Simulation summary

## IrPtSi2 in Pmn2_1
DFT (PBEsol) results
volume: 14.5 Å³/atom

## cubic CaTiO3 in Pm-3m, started as Pm-3m
rigid-ion Morse (force field) results
volume: 11.4 Å³/atom
measured: CaTiO3 (Pnma): volume 11.17 Å³/atom (diffraction)

## wurtzite MnN
DFT (PBEsol) results
volume: 9.5 Å³/atom

## RuCo5Ni in Cm
PET-OMat-S (machine-learned potential) results
volume: 11.3 Å³/atom

## CdSiN2 in R3m, biaxial ε_∥ = +1%, (0001) plane
DFT-LDA results
volume: 11.9 Å³/atom

## ZrAs in Fm-3m
DFT (PBE) results
volume: 20.5 Å³/atom
measured: ZrAs (P63/mmc): volume 20.16 Å³/atom (diffraction)

## Hg4SeTe3 in R-3m
PET-OMAD-S (machine-learned potential) results
volume: 25.9 Å³/atom

## Na5LiS6 in Amm2, under an applied pressure of 0.5 GPa
PET-OMat-S+D3(BJ) (machine-learned potential) results
volume: 20.1 Å³/atom

## ZrPtSi in F-43m
optB88-vdW results
volume: 19.3 Å³/atom
measured: ZrPtSi (Pnma): volume 16.17 Å³/atom (295 K, diffraction)

## WMoSe4 in P-3m1, +1.5% biaxial strain in the (0001) plane
GFN1-xTB (tight binding) results
volume: 19.8 Å³/atom

## KFe2As2 in I4/mmm
DFT (PBE) results
volume: 19.8 Å³/atom

## cassiterite (SnO2)
rigid-ion Morse (force field) results
volume: 12.0 Å³/atom
measured: volume 11.92 Å³/atom (diffraction)

## 3C-SiC in F-43m, biaxial ε_∥ = -2%, (111) plane
GFN1-xTB (tight binding) results
volume: 10.9 Å³/atom
measured: unstrained SiC (F-43m): volume 10.35 Å³/atom (diffraction)

## InSbSe3 in R3m
rVV10 results
volume: 27.4 Å³/atom

## FeZnTe2 in P-4m2, uniaxial strain ∥ [110]: +2.4%
rev-vdW-DF2 results
volume: 25.0 Å³/atom

## NaBrF in I4/mmm
PET-MAD-S 1.6+D3(BJ) (machine-learned potential) results
volume: 18.8 Å³/atom

## Ag3Zn in Pm-3m
DFT-LDA results
volume: 15.4 Å³/atom

## NiAs-type MoN in P6_3/mmc, uniaxial strain ∥ [1-100]: +1%
PET-OMAD-S (machine-learned potential) results
volume: 9.8 Å³/atom
measured: unstrained MoN (P63mc): volume 10.01 Å³/atom (diffraction)

## perovskite SrTaNO2 in I4/mcm, +1.5% biaxial strain in the (100) plane
PET-OMat-S (machine-learned potential) results
volume: 13.5 Å³/atom

## body-centered cubic Pb
DFT-LDA results
volume: 28.8 Å³/atom
measured: Pb (Fm-3m): volume 30.32 Å³/atom (diffraction)

## CaPbZr2O6 in Pmm2
MACE-MPA-0 (machine-learned potential) results
volume: 15.0 Å³/atom

## CdZnS2 in P3m1, biaxial ε_∥ = +3%, (0001) plane
DFT (PBEsol) results
volume: 22.6 Å³/atom

## PdPb2 in I4/mcm
r2SCAN meta-GGA results
volume: 23.7 Å³/atom
measured: volume 22.95 Å³/atom (diffraction)

## Pt6InBi in P4/mmm
DFT (PBE) results
volume: 17.3 Å³/atom

## SrO in P6_3/mmc
optB88-vdW results
volume: 17.1 Å³/atom
measured: SrO (Fm-3m): volume 17.18 Å³/atom (diffraction)

## Ba2ZrTiO6 in P4/mmm, uniaxial strain ∥ [110]: +0.8%
SevenNet-l3i5 (machine-learned potential) results
volume: 14.4 Å³/atom

## TbFe4Al2 in P42/mnm
DFT (PBE) results
volume: 14.8 Å³/atom

## In3Al4P3As4 in R3m, uniaxial strain ∥ [0001]: +1.6%
DFT (PBEsol) results
volume: 24.1 Å³/atom

## Sn2SeTe3 in P3m1
rev-vdW-DF2 results
volume: 30.6 Å³/atom

## full-Heusler MnFe2Si, uniaxial strain ∥ [111]: -1.2%
DFT (PBEsol) results
volume: 10.4 Å³/atom
measured: unstrained MnFe2Si (Fm-3m): volume 10.92 Å³/atom (diffraction)

## rock salt LiH, biaxial ε_∥ = -1%, (001) plane
rev-vdW-DF2 results
volume: 7.9 Å³/atom
measured: unstrained LiH (Fm-3m): volume 8.16 Å³/atom (diffraction)

## TiNb2CN2 in P3m1, uniaxial strain ∥ [11-20]: +2.4%
r2SCAN meta-GGA results
volume: 10.6 Å³/atom